Computed values

compound, symmetry, system, method, remark, result, measured
AlCu, P-1, uniaxial strain ∥ [001]: +1%, GGA-PBE, -, density of states within about 0.2 eV of the Fermi energy 0.225 states/eV per atom; E_strained − E_unstrained 0.787 meV/atom; uniaxial normal stress (compression negative) 1.740 GPa, -
PbCdSSe, Pmm2, -, WC, -, theoretical energy gap 0.0 eV, -
Cs2Zn3N2S, P6/mmm, -, MACE-MPA-0 (machine-learned potential), without LO-TO splitting, ω_max(Γ) 716 cm⁻¹, -
double perovskite Sr2ZnWO6, P21/c, +1.5% equibiaxial strain in (001), GGA-PBE, -, d_max from W to its first coordination shell 1.944 Å; out-of-plane strain normal to (001) -1.600 %, -
Zn2ScAl3O8, R-3m, +0.8% equibiaxial strain in (0001), HSE, -, theoretical energy gap 5.4 eV, -
rock-salt ZrS, Fm-3m, -, AM05, -, density of states within about 0.2 eV of the Fermi energy 0.624 states/eV per atom; mean carrier speed at the Fermi energy 8.226 10⁵ m/s, -
delta-GaSe, P63mc, -, r²SCAN+D3(BJ)-ATM, -, lowest optical phonon frequency at Γ (imaginary shown as negative) 11.83 cm⁻¹; direction-averaged optical dielectric constant 6.731; directionally averaged long-wavelength refractive index 2.594, "GaSe (phase not stated): electronic permittivity = 6.55, refractive index = 3 (at 514 nm, coarsely rounded value)"
ordered Ta0.5Nb0.5N, Cm, -3% equibiaxial strain in (010), GGA-PBE, -, theoretical energy gap 0.0 eV, -
TiO2, P42/nmc, -, PET-MAD-S 1.6+D3(BJ) (machine-learned potential), -, V/N 10 Å3/atom, TiO2 (P42/mnm): volume = 10.39 Å³/atom (diffraction)
ordered In0.8Ga0.2N, R3m, -, GGA-PBEsol, -, a-axis length 3.459 Å; unit cell dimension c 42.53 Å; ρ 6.773 g cm⁻³; average distance from each atom to its closest neighbor 2.090 Å, -
fct FePt, -, -1.6% equibiaxial strain in (001), GGA-PBE, -, density of states within about 0.2 eV of the Fermi energy 0.626 states/eV per atom; mean carrier speed at the Fermi energy 5.222 10⁵ m/s; DOS spin polarization near EF -38.26 %; maximum site-projected spin moment 2.886 μ_B; E_strained − E_unstrained 7.390 meV/atom; mean biaxial stress (tension positive) -5.728 GPa, "FePt (P4/mmm): ordered moment = 2.8 μB (for Fe, by neutron diffraction, on a bulk sample)"
NaYF4, R-3m, -, SevenNet-0 (machine-learned potential), -, G_Hill 28.47 GPa; Young's modulus (Voigt–Reuss–Hill average) 71.89 GPa; c11 120.5 GPa; c12 45.39 GPa; c13 24.26 GPa; c33 60.11 GPa, -